DFT results

Calculations on Cs2CaTe2 [Ibam, orthorhombic] with GGA-PBEsol yield a bulk modulus of 14 GPa.
With GGA-PBEsol, we obtain for HfNbCN [Pmma] a resistivity at 300 K of 29.3 μΩ cm.
With PET-OMAD-S (machine-learned potential), we obtain for AuCu4Sn3 [Pmm2] a volume of 17.7 Å³/atom.
With GGA-PBEsol, we obtain for K2GeF2Cl4 [I4/mmm, tetragonal] a volume of 23.1 Å³/atom.
Calculations on NiAgIn4 [P4/mmm] with r²SCAN yield a volume of 21.6 Å³/atom.
Calculations on Hf3C2N [P-3m1, trigonal] with GGA-PBEsol (remark: doubtful: two programs disagree under PBEsol) yield a bulk modulus of 258 GPa.
With vdW-DF3-opt2, we obtain for SrNb2Cu2 [I4/mmm, tetragonal] a density of states within about 0.2 eV of the Fermi level of 1.029 states/eV per atom.
With LDA, we obtain for LiMgH3 [R3c, rhombohedral] (under +0.75% shear between [11-20] and [1-100]) an energy relative to the unstrained cell of 0.056 meV/atom and a shear stress of 0.263 GPa.
With r²SCAN, we obtain for Ag7In [Fm-3m, cubic] a density of states within about 0.2 eV of the Fermi level of 0.191 states/eV per atom.
Calculations on Mg2AgAlSe4 [I-42m] (+0.8% biaxial strain in the (001) plane) with BEEF-vdW yield an energy relative to the unstrained cell of 0.456 meV/atom and a mean in-plane stress, positive in tension of 0.350 GPa.
Calculations on Pt2AgZn [P4/mmm] with rMS-RPBEl yield a density of states within about 0.2 eV of the Fermi level of 0.332 states/eV per atom.
Calculations on antiperovskite Ca3AuN (uniaxial [001] strain of +2.4%, laterally clamped) with GGA-PBEsol yield a lowest optical phonon at the zone centre (negative if imaginary) of 62.79 cm⁻¹.
With MS-PBEl, we obtain for Cs2SN2 [R-3m, rhombohedral] a volume of 31.9 Å³/atom.
Calculations on TaRhPt [P63/mmc] with HSE12s (remark: without LO-TO splitting) yield a highest zone-center phonon of 195 cm-1.
With vdW-DF-C09, we obtain for CdZnSeTe [R3m] (remark: without LO-TO splitting) a highest zone-center phonon of 187 cm-1.
With GGA-PBEsol, we obtain for Zn3Ga [I4/mmm, tetragonal] a resistivity times mean free path, ρλ (in the basal plane) of 5.833 10⁻¹⁶ Ω m² and a resistivity times mean free path, ρλ (along c) of 6.234 10⁻¹⁶ Ω m².
Calculations on Lu2In [P6_3/mmc, hexagonal] (keeping the Y2In lattice) with GGA-PBEsol yield a mean distance to the nearest neighbour of 3.159 Å and a mean distance from the Lu site to its first shell of neighbours of 3.419 Å.
With LDA, we obtain for BaPd2Cu3 [P6/mmm, hexagonal] (keeping the BaNi2Cu3 lattice) a calculated band gap of 0.00 eV.
Calculations on Mg2Cd2HgSeTe4 [Cm, monoclinic] with HSE06 yield a volume of 33.3 Å³/atom.
With HSE06, we obtain for ZrTiPbN2 [Cmcm, orthorhombic] a formation energy of -1.04 eV/atom.
Calculations on WTiS3Te [P3m1, trigonal] with GGA-PBEsol (remark: doubtful: it includes the strain energy of another functional's geometry) yield a formation energy of -0.86 eV/atom.
With rigid-ion Morse (force field), we obtain for Sr4SnGeO8 [C2/m, monoclinic] a bulk modulus of 121 GPa.
Calculations on MgHgSi2As4 [I-4, tetragonal] with GGA-PBEsol yield a bulk modulus of 65 GPa.
Calculations on TlSnBr3 [R-3, rhombohedral] with LDA (remark: doubtful: it relaxed to a cell whose proportions differ from the given one's by over 8%) yield a formation energy of -1.01 eV/atom.
With GGA-PBEsol, we obtain for ordered SrGa1.5Al2.5 [P-4m2, tetragonal] (remark: without LO-TO splitting) a highest zone-center phonon of 351 cm-1.
Calculations on MoNiGa [I4mm, tetragonal] (keeping the TaNiGa lattice) with GGA-PBEsol (remark: without LO-TO splitting) yield a highest zone-center phonon of 221 cm-1.
With r²SCAN, we obtain for InGa2NSb2 [Cm, monoclinic] a volume of 23.4 Å³/atom.
With GGA-PBEsol, we obtain for Rh2CuSi [Fm-3m, cubic] a density of states within about 0.2 eV of the Fermi level of 0.390 states/eV per atom, a mean Fermi velocity of 5.179 10⁵ m/s, a Drude plasma energy (mean over directions) of 5.372 eV and a resistivity times mean free path, ρλ (mean over directions) of 11.62 10⁻¹⁶ Ω m².
Calculations on VFeB2 [Amm2, orthorhombic] (pressure: 10 GPa) with r²SCAN yield a density of states within about 0.2 eV of the Fermi level of 0.428 states/eV per atom, a mean Fermi velocity of 3.391 10⁵ m/s, a spin polarisation near the Fermi level of -4.21 % and a largest spin moment on one atom of 1.965 μB.
Calculations on rock-salt CaO [Fm-3m, cubic] (+1.6% (111) biaxial strain, out-of-plane dimension fixed) with N12 (remark: without LO-TO splitting) yield a highest zone-center phonon of 242 cm-1. In experiments on unstrained CaO (Fm-3m), the highest zone-centre phonon is 311 cm⁻¹.
With r²SCAN, we obtain for SrLaPSe [R3m] (+0.8% biaxial strain in the (0001) plane) a volume of 29.9 Å³/atom.
With LDA, we obtain for Ba2SiSe5 [Cm] a volume of 28.6 Å³/atom.